Calculated properties

compound	space group	system	method	remark	result	experimental value
Re2C	P63/mmc	-	HSE06	-	c33 1068 GPa; c44 291 GPa; c66 287 GPa	-
chalcopyrite CuAlSe2	I-42d	-	r2SCAN+D4	-	lattice constant a 5.571 Å; c 11.008 Å	a = 5.606, c = 10.901 Å (chalcopyrite)
B2 RhGa	Pm-3m	-	revPBE	-	heat of formation -0.65 eV atom⁻¹	formation enthalpy -146 kJ/mol, or -0.759 eV per atom (give or take 0.024, by direct synthesis calorimetry)
Li2In2GeSe6	#9	-	HSE06	-	theoretical band gap 2.20 eV	band gap 2.3 eV
AlSb	F-43m	-	r2SCAN0	-	theoretical smallest valence-to-conduction band separation at the same k-point 3.29 eV	smallest direct gap 2.22 eV
gadolinium(III) nitride	#225	-	vdW-DF-cx	-	heat of formation -1.78 eV atom⁻¹	formation enthalpy -331 kJ/mol (rock salt)
rock-salt ytterbium(II) telluride	-	-	LAK	without LO-TO splitting	highest optical phonon frequency at Γ 107 cm-1	zone-centre TO phonon 98 cm⁻¹ (IR)
titanic chloride	#14	-	r²SCAN	-	lattice constant a 9.899 Å; lattice parameter b 6.616 Å; c 9.918 Å	-
K3Nb2AsSe11	#9	at the r2SCAN+rVV10 geometry	G0W0 and the Bethe-Salpeter equation, for the lowest exciton, which may be dark or indirect	-	theoretical optical bandgap (Eg^opt) 1.86 eV	-
dodecacalcium hepta-aluminate	#82	-	B3LYP	-	lattice constant a 12.076 Å; c 11.972 Å	-
monoclinic copper germanium sulphide	#9	-	vdW-DF2	-	vL 4.82 km/s; vT 2.62 km/s; Debye temperature 312 K	longitudinal speed of sound 5.66 km/s (298 K, ultrasonic), Debye temperature 254 K (300 K)
rhombohedral perovskite praseodymium orthoaluminate	-	-	LDA	-	ion-clamped dielectric constant 4.65	-